{"compound": "Br6 H1 Os1", "space_group": "C2/m, #12", "method": "rVV10", "magnetic moment [μB/atom]": 0.0}
{"compound": "F6 Ga1 In1 Mn1", "space_group": "P312, #149", "system": "ε_biax = +3% in the (0001) plane, all other strains zero", "method": "PBEsol0", "magnetic moment [μB/atom]": 0.6}
{"compound": "B2 MnPd", "method": "TM", "remark": "not the ground state", "magnetic moment [μB/atom]": 2.2}
{"compound": "Co1 Ge1 Mn2", "space_group": "F-43m, #216", "system": "(001)-plane biaxial strain: -3%", "method": "HSE06 hybrid DFT", "remark": "doubtful: the run may have ended in a false, metastable or unconverged electronic or spin state", "magnetic moment [μB/atom]": 2.3, "observed": "unstrained Co1 Ge1 Mn2 (F-43m): saturation moment per atom 0.7475 μB (polycrystal, 5 K, SQUID)"}
{"compound": "TiMo2Co", "space_group": "Imm2", "method": "optB88-vdW", "magnetic moment [μB/atom]": 0.3}
{"compound": "Br2 H4 Ni1 O2", "space_group": "C2/m, #12", "method": "DFT (PBEsol)", "magnetic moment [μB/atom]": 0.2}
{"compound": "Cr1 F6 Zn1", "space_group": "R-3, #148", "system": "-1.2% uniaxial deformation along [0001]", "method": "PBEsol+U", "magnetic moment [μB/atom]": 0.2}
{"compound": "Al2 Co3 Cu1", "space_group": "P4mm, #99", "system": "(001)-plane biaxial strain: -1.5%", "method": "r2SCAN meta-GGA", "magnetic moment [μB/atom]": 0.5}
{"compound": "B3 C1 Co8", "space_group": "P422, #89", "method": "vdW-DF2", "magnetic moment [μB/atom]": 0.8}
{"compound": "Fe1 In1 Nb1 Ni1", "space_group": "Imm2, #44", "method": "DFT (PBEsol)", "magnetic moment [μB/atom]": 0.4}
{"compound": "F6 Mo1 Sr1", "space_group": "I4/m, #87", "method": "r2SCAN meta-GGA", "magnetic moment [μB/atom]": 0.2}
{"compound": "Co1 N2 W1", "space_group": "P6_3mc, #186", "method": "WC", "remark": "not the ground state", "magnetic moment [μB/atom]": 0.6}
{"compound": "chromium tetrafluoride (CrF4)", "space_group": "P2_1/c, #14", "method": "r2SCAN meta-GGA", "magnetic moment [μB/atom]": 0.4}
{"compound": "Cr1 Sb4 W1", "space_group": "I422, #97", "method": "PBEsol+SOC", "magnetic moment [μB/atom]": 0.4}
{"compound": "Cu1 Dy1 P2", "space_group": "I-4m2, #119", "method": "r2SCAN meta-GGA", "magnetic moment [μB/atom]": 1.2}
{"compound": "Al1 Co3 Ge2", "space_group": "P6/mmm, #191", "system": "lattice parameters set to SnCo3Ge2 values", "method": "r2SCAN meta-GGA", "magnetic moment [μB/atom]": 0.1}
{"compound": "Br1 S1 Tb1", "space_group": "Pmmn, #59", "method": "HSE06 hybrid DFT", "remark": "not the ground state", "magnetic moment [μB/atom]": 2.0}
{"compound": "Ba1 Eu1 Ge6 Ir2", "space_group": "Amm2, #38", "method": "r2SCAN meta-GGA", "magnetic moment [μB/atom]": 0.7}
{"compound": "Co2 Ga1 Mg3", "space_group": "P4/mmm, #123", "method": "PBEsol+SOC", "remark": "doubtful: the run may have ended in a false, metastable or unconverged electronic or spin state", "magnetic moment [μB/atom]": 0.0}
{"compound": "MnNi3Ga2", "space_group": "P-3m1", "method": "r²SCAN+SOC", "magnetic moment [μB/atom]": 0.8}
{"compound": "Ag1 Ni1 Pd1 Sn1", "space_group": "I-4m2, #119", "system": "lattice parameters set to PdNiCuSn values", "method": "HSEsol", "magnetic moment [μB/atom]": 0.0}
{"compound": "Co4 Mg1 Zr1", "space_group": "F-43m, #216", "method": "r2SCAN meta-GGA", "magnetic moment [μB/atom]": 0.9}
{"compound": "Ba2 Co1 Cu2 O2 Se2", "space_group": "I4/mmm, #139", "method": "r2SCAN meta-GGA", "remark": "doubtful: the run may have ended in a false, metastable or unconverged electronic or spin state", "magnetic moment [μB/atom]": 0.3}
{"compound": "Ba1 Fe2 N6 Sr1", "space_group": "Fm-3m, #225", "method": "DFT (PBEsol)", "magnetic moment [μB/atom]": 0.6}